First-principles data

Calculations on Y2TiPd6 [P6/mmm] (in the unit cell of Y2TiCu6) with HISS yield a total magnetic moment per atom of 0.1 Bohr magnetons per atom.

Calculations on Sc2Rh4ZnAl [R-3m] with LDA yield a computed band gap of 0.0 eV.

With PBEsol+DMFT, we obtain for Mo4MnGaSe8 [F-43m] a computed band gap of 0.0 eV.

With HSE06, we obtain for Mg2CuGaSe4 [Fmm2] a volume of 24 Å³/atom.

With r2SCAN, we obtain for Ca4BiTe2Br [Cmme] an orientationally averaged effective hole mass (harmonic average) of 0.323 m₀ and a relative energy vs. I4/mmm ordering of 17.43 meV atom⁻¹.

Calculations on ordered Mo0.25W0.75Te2 [Cc] with HSE06+D3(BJ) yield a density of states within about 0.4 eV of the Fermi energy of 0.156 states/eV per atom.

With HSE06+D3, we obtain for C6H2Br2N2O [P2_12_12_1] (under 2 GPa) a volume of 13 Å³/atom. In the lab, C6H2Br2N2O (P212121) at ambient pressure shows a volume of 13.87 Å³/atom (200 K, diffraction).

With HSE12, we obtain for Sr4AuAg3 [Pmm2] (in the unit cell of Sr4AuZn3) a density of states within about 0.2 eV of the Fermi energy of 0.434 states/eV per atom.

Calculations on C30H18 [C2/c] with AK13 yield a conduction-band effective mass of 2.11 m₀.

With AM05, we obtain for Sr2ZrIrO6 [C2/m] (under 6 GPa) a total magnetic moment per atom of 0.1 Bohr magnetons per atom.

Calculations on Pd2SeS3 [P21] with MS2 yield a computed band gap of 0.2 eV.

Calculations on BaRhSi [P2_13] with rMS-RPBEl yield a density of states within about 0.4 eV of the Fermi energy of 0.686 states/eV per atom.